DFT results

crystal	symmetry	system	theory	remark	result	expt.
Al2 N3 Y1	P-3m1	Zr on the Al site, substitution level 1/8	DFT (PBE)	-	substitutional energy -1.1 eV	-
Heusler LiPd2Ge(110) surface	Fm-3m	slab thickness = 10.6 Å	DFT (PBEsol)	-	N(E) within ~0.2 eV of E_F 0.442 states/eV per atom	-
Al1 As3 Ga2	P1	neutral Ga monovacancy (site 4 of 4), 24-atom supercell, referenced to the pure elements	PBE+D3	doubtful: it includes the strain energy of another functional's geometry	ΔE_f 3.1 eV	-
2H-MoSe2	P63/mmc	neutral Mo vacancy, 24-atom cell, Mo-rich	r²SCAN+rVV10	doubtful: it includes the strain energy of another functional's geometry	ΔE_f 5.5 eV	-
Cu1 O3 Sr2	Immm	-	r2SCAN meta-GGA	-	N(E) within ~0.4 eV of E_F 0.118 states/eV per atom	-
C40 VSi2(0001) surface	-	slab thickness = 8.4 Å	DFT (PBEsol)	-	average nearest-neighbor distance 2.465 Å; film thickness measured between the outermost atomic centers 6.425 Å; minimum atomic pair distance r_min 2.421 Å	-
Ge2 Pb2 S1 Se2 Te1	-	nanosheet	DFT (PBE)	-	average nearest-neighbor distance 2.648 Å; thickness t measured between outermost atomic centres 3.096 Å; cell parameter a 4.144 Å; b 9.411 Å; mean nearest-neighbour (NN) distance of lead for a coordination number of 5 3.072 Å; mean nearest-neighbour (NN) distance of germanium for a coordination number of 5 3.079 Å	-
Cr1 O4 Sn1	Cmmm	-	PBEsol+U	-	largest atomic spin magnetic moment 2.342 μ_B	-
Li1 O3 Ta1	Cmcm	-	PET-OMat-S (machine-learned potential)	-	volume per atom 14 Å^3/atom	Li1 O3 Ta1 (R3c): volume = 10.56 Å³/atom (diffraction)
Ga1 P1	R-3m	-	PET-MAD-S 1.6 (machine-learned potential)	-	ΔH_f -0.4 eV/atom	Ga1 P1 (zincblende, F-43m): formation enthalpy = -100.2 kJ/mol (298 K)
NiFe	P4/mmm	(110) surface, 5.1 Å film	DFT (PBEsol)	-	net magnetic moment μ 1.8 μB/atom	-
orthorhombic MnP	Pnma	(001) surface, 11.7 Å film	MS2	-	N(E) within ~0.2 eV of E_F 0.467 states/eV per atom; electron spin polarization in an energy window around E_F -28.01 %; largest atomic spin magnetic moment 2.298 μ_B	-
Nb1 O4 V1	Imm2	-	DFT (PBE)	-	cell parameter a 4.001 Å; b 6.212 Å; c-axis length 8.721 Å; ρ_calc 3.184 g/cm3; average nearest-neighbor distance 1.877 Å; minimum atomic pair distance r_min 1.843 Å	-
As1 In1 Pt2	Pmn21	-	DFT-LDA	-	ΔH_f -0.4 eV/atom	-
2H-ZnSe(10-10) surface	-	slab thickness = 6.9 Å	DFT (PBEsol)	-	surface energy per unit area 0.4 J/m2	ZnSe (F-43m): surface energy = 0.6 J/m² ((110) face, fracture energy, fracture experiments)
Hf4Sn12PS31	R3m	-	r²SCAN+D3(BJ)	-	largest atomic spin magnetic moment 0.396 μ_B	-
Co1 Ni2 Si6	P-3m1	Cu on the Co site, substitution level 1/4	DFT (PBE)	doubtful	N(E) within ~0.4 eV of E_F 0.264 states/eV per atom	-
Cl1 K1(001) surface	-	slab thickness = 12.5 Å	DFT (PBEsol)	-	ionization potential 6.3 eV	Cl1 K1 (Fm-3m): ionisation energy = 8.6 eV (slow-electron absorption)
O2 Pb1 Sn1(11-20) surface	R3m	slab thickness = 7.6 Å	DFT (PBEsol)	-	ionization potential 4.7 eV	-
21R-SiC	-	N on the C site (site 4 of 7), N doping level: 14.3%	PBE+D4	doubtful	net spin magnetic moment per cell 0.219 μ_B; largest atomic spin magnetic moment 0.113 μ_B	-
TiAu2	I4/mmm	(001) surface, 16.9 Å film	DFT (PBEsol)	-	net magnetic moment μ 0.1 μB/atom	-
S3 W1	P4/ncc	nanosheet, 1 layer thick	HSE06@PBE	-	computed band-gap energy 1.6 eV	-
Co2 Ni1 Si6	P-3m1	neutral antisite Co on the Ni sublattice, 36-atom supercell, referenced to the pure elements	PET-OMat-S (machine-learned potential)	-	ΔE_f -0.2 eV	-
siderite (FeCO3)	R-3c	neutral O monovacancy, 30-atom supercell, referenced to the pure elements	DFT (PBEsol)	-	ΔE_f 4.0 eV	-
YAlO3	R-3c	(11-20) surface, 7.9 Å film	DFT-LDA	-	computed band-gap energy 4.0 eV	-
In1 N4 Sc1 Y2	I4/mmm	neutral Y self-interstitial, 32-atom supercell	DFT-LDA	-	computed largest eigenvalue gap in the neighborhood of the Fermi level 0.316 eV; computed HOMO-LUMO gap 0.000 eV	-
Ru	Fm-3m	(311) surface, 6.9 Å film	DFT (PBE)	-	N(E) within ~0.2 eV of E_F 1.538 states/eV per atom	-
CrTaO4	I41md	(110) surface, 4.6 Å film	HSE06 hybrid DFT	-	net magnetic moment μ 0.5 μB/atom	-
SnGeSe4	P-3m1	Ga substituting for Ge, 1 in 4	DFT-LDA	doubtful	N(E) within ~0.4 eV of E_F 0.321 states/eV per atom	-
Ca1 Ge2 Hf1 Mg1	Cmmm	-	DFT (PBE)	-	N(E) within ~0.4 eV of E_F 0.342 states/eV per atom	-
Mn2AlAs	P21	(100) surface, 14.1 Å film	DFT-LDA	-	computed band-gap energy 0.0 eV	-
Ga2 In2 P1 Sb3	C2	-	PET-MAD-S 1.6+D3(BJ) (machine-learned potential)	-	ΔH_f -0.2 eV/atom	-